Q: What does r²SCAN+U give for Ca₄CrTiV₂O₁₂ (P1̄)?
A: The modulus of rigidity is 108 GPa and the E is 271 GPa.

Task: estimate the HSE06 result for Dy₃O₄F (R3̄m) (temperature: 300).
Answer: κL along the highest-κL direction (BTE, HSE06, 300 K) 3.20 W m-1 K-1, average isotopically pure lattice thermal conductivity at room temperature (BTE, HSE06) 2.86 W m-1 K-1, relative contribution of four-phonon processes to the scattering of heat-carrying modes at room temperature, from the Boltzmann transport equation with HSE06 19.2 %, κ-weighted median phonon MFP (HSE06, BTE, 300 K) 8.2 nm, phonon thermal conductivity along a at room temperature from the BTE with HSE06 force constants 3.20 W m-1 K-1 and κL along b at room temperature (BTE, HSE06) 3.20 W m-1 K-1

Q: What does anisotropic Eliashberg theory in r²SCAN give for Mg₂CuAl₃ (P6₃/mmc)?
A: The superconducting transition temperature from anisotropic Eliashberg theory with the r2SCAN functional is 0.2 K.

Task: estimate the r²SCAN result for HfSiTe (P4/nmm).
Answer: r2SCAN square-wire resistivity ρ (w = 8 nm, T = 300 K) 30.7 uOhm cm

Task: estimate the r²SCAN result for Ag₂Al (Cmcm).
Answer: intermediate-to-maximum principal plasma frequency ratio 0.95, fraction of incident solar radiation absorbed by a flat surface 26 %, plasmonic figure of merit −ε′/ε″ at 1064 nm 1.60, R(1064 nm) 86 % and polarization-dependent reflectance difference (1064 nm) 11 points

Q: What does HSE06 give for BeGeAs₂ (Pmc2₁)?
A: The computed band gap Eg is 0.65 eV.

Q: What does r²SCAN give for HfZrRu2 (Fm-3m)?
A: The modulus of rigidity is 99 GPa and the E is 256 GPa.

Q: What does r²SCAN+rVV10 give for TlCu3In6SnTe13 (R3)?
A: The E_form is -0.33 eV per atom.

Q: What does r²SCAN, for the best-conducting or the mean polarisation give for K3IrB (P4/nmm)?
A: The lowest plasmon energy (best-conducting or mean polarization) is 2.67 eV.

Task: estimate the r²SCAN, from the optical spectrum result for TiRu₃O₈ (Immm).
Answer: free-carrier plasma energy 1.99 eV

Task: estimate the a learned potential, on a structure that the potential relaxed and DFT didn't result for Lu4C3 (I-43d).
Answer: MLIP-relaxed volume (no DFT relaxation) 15.59 Å³ per atom, ΔEf with both energy and relaxation from an ML potential instead of DFT -0.537 eV per atom and machine-learned force field energy above the hull of competing phases (MLFF-optimised geometry, not optimised by DFT) -27 meV per atom

Task: estimate the strained cells' stresses (r²SCAN+rVV10) result for ordered Mg₀.₂Cd₀.₈Se (I4̄).
Answer: longitudinal modulus used as AMSET input 73 GPa

Q: What does r²SCAN give for CoNiP₆ (C2/m)?
A: The E_form is -0.41 eV per atom.

Q: What does r²SCAN+U give for Mg4VO5 (R-3m)?
A: The modulus of rigidity is 129 GPa and the E is 308 GPa.

Q: What does r²SCAN+rVV10 give for CdTe₃ (C2/c)?
A: The ρ_calc is 5.99 g/cm^3 and the cohesive energy is 2.36 eV per atom.

In the lab, LaAlO3 (R-3c) shows a thermal conductivity of 9 W/(m K) (295 K).
Q: What does r²SCAN give for rhombohedral LaAlO3 (R-3c) (temperature: 300)?
A: The lattice contribution to the thermal conductivity at room temperature, maximized over direction (Boltzmann equation, r2SCAN functional) is 11.53 W m-1 K-1, the directionally averaged lattice thermal conductivity κl at room temperature for a monoisotopic composition (Peierls–Boltzmann equation, r2SCAN) is 10.19 W m-1 K-1, the 4-phonon to total scattering rate ratio for heat-carrying modes (phonon BTE, r2SCAN, 300 K) is 9.5 %, the cutoff MFP giving half of the total lattice thermal conductivity at room temperature by the BTE with the r2SCAN meta-GGA is 4.3 nm, the a-axis lattice thermal conductivity at room temperature (r2SCAN, phonon BTE) is 9.51 W m-1 K-1 and the lattice thermal cond. κ_latt ∥ b (T = 300 K, r2SCAN, Boltzmann eq.) is 9.51 W m-1 K-1.

Q: What does r²SCAN give for Bi₂In₂Ga₃SnO₁₁ (P3m1)?
A: The E_form is -1.62 eV per atom.

Q: What does r²SCAN+rVV10 give for Pt₃Te₂₂ (Cm)?
A: The magnetic moment per atom is 0.00 μB per atom.

Q: What does r²SCAN+rVV10 give for MgGa₂WO₄Se₂ (P3m1)?
A: The volume per atom is 14.1 Å³ per atom.

Task: estimate the r²SCAN result for Li2NiO2 (P-3m1).
Answer: modulus of rigidity 81 GPa and E 202 GPa

Q: What does r²SCAN+U+rVV10 give for RbFeSiO₄ (P2₁)?
A: The bulk modulus is 40 GPa.

Task: estimate the r²SCAN result for TiV₄C (P4/nmm).
Answer: volume per atom 12.7 Å³ per atom

Task: estimate the r²SCAN result for PbAl₂O₄ (P2₁).
Answer: magnetic moment per atom 0.00 μB per atom

Q: What does HSE06 give for NbSbO₅ (C2/m)?
A: The E_form is -2.01 eV per atom.